Computed values

## ringwoodite (Mg₂SiO₄), under biaxial strain of -2% in the (001) plane
DFT (PBEsol) results
volume: 9.2 Å³/atom
experiment: unstrained Mg2SiO4 (Fd-3m): volume 9.36 Å³/atom (diffraction)